We ran optB88-vdW on monoclinic YLuSbTe (space group C2/m, no. 12) (remark: doubtful: it includes the strain energy of another functional's geometry) and found that its formation energy is -1.2 eV/atom.
We ran r²SCAN+D3(BJ) on orthorhombic AgHS (space group Aem2, no. 39) (remark: doubtful: it relaxed to a cell whose proportions differ from the given one's by over 8%) and found that its volume is 18 Å³/atom.
When quaternary Heusler CrFeCoGe (space group F-43m, no. 216) is calculated with HISS (remark: doubtful), the volume is 13 Å³/atom.
When cubic Pt₄Si₃Ge₅ (space group P-43m, no. 215) is calculated with optB88-vdW, the bulk modulus is 112 GPa.
When rhombohedral Mg₃Hg₂SSe₄ (space group R3m, no. 160) is calculated with PET-OMAD-S (machine-learned potential), the volume is 26 Å³/atom.
We ran r²SCAN+rVV10 on tetragonal PbO (+1.6% strain along the [100] axis, no transverse cell relaxation) and found that its theoretical band gap is 1.6 eV. Experimentally, PbO (P4/nmm) has a band gap of 1.94 eV (an indirect gap, at 300 K, by optical absorption, on a single crystal).
When trigonal SnGe₄C (space group P3m1, no. 156) is calculated with PET-OMAD-S (machine-learned potential), the elastic constant C44 is 31.21 GPa, the Poisson's ratio (Hill average) is 0.308, the Vickers hardness (empirical estimate) is 4.554 GPa, the longitudinal speed of sound in a polycrystal is 4.394 km/s, the transverse speed of sound in a polycrystal is 2.313 km/s and the elastic Debye temperature is 280.5 K.
When CaAs2O6 (space group C2/m) is calculated with optB86b-vdW, the theoretical smallest direct gap is 2.732 eV.
We ran DFT (LDA) on tetragonal Mn₂Ru₄Al₃In₃ (space group I4/mmm, no. 139) (same cell size and shape as Mn₂Fe₄Al₃In₃) and found that its density of states within about 0.4 eV of the Fermi level is 0.989 states/eV per atom, its spin polarisation near the Fermi level is -17.19 % and its largest spin moment on one atom is 2.964 μB.
When monoclinic YClBr₂ (space group C2/m, no. 12) is calculated with PET-MAD-S 1.6+D3(BJ) (machine-learned potential), the lowest optical phonon at the zone centre (negative if imaginary) is 43.38 cm⁻¹.
We ran DFT (r2SCAN) on tetragonal PtRh₃ (space group P4/mmm, no. 123) (same cell size and shape as PtAu₃) and found that its resistivity from phonons at 300 K (in the basal plane) is 24.14 μΩ cm, its resistivity from phonons at 300 K (along c) is 28.66 μΩ cm, its electron-phonon coupling constant λ is 0.946 and its electrons' mean free path at 300 K is 2.197 nm.
We ran DFT (r2SCAN) on triclinic ZnIn₃AsTe₄ (space group P1, no. 1) (same cell size and shape as ZnIn₃AsSe₄) (remark: without LO-TO splitting) and found that its highest zone-center phonon is 264 cm-1.
When SrMg2H6 (space group P-31m) is calculated with DFT-PBEsol (remark: doubtful), the hole mass (harmonic mean over directions) is 0.854 m_e.
When cubic Al₂RuCu (space group Fm-3m, no. 225) is calculated with hybrid DFT (HSE06), the lowest optical phonon at the zone centre (negative if imaginary) is 153.8 cm⁻¹.
We ran SevenNet-0 (machine-learned potential) on cubic V₄Co₄SiGe₃ (space group P-43m, no. 215) (under an applied pressure of 4 GPa) (remark: without LO-TO splitting) and found that its highest zone-center phonon is 320 cm-1.
We ran MGGAC on ScAl2N3 (space group P-6m2) (+1.5% uniaxial strain along [1-100], other dimensions held) and found that its theoretical smallest direct gap is 3.387 eV.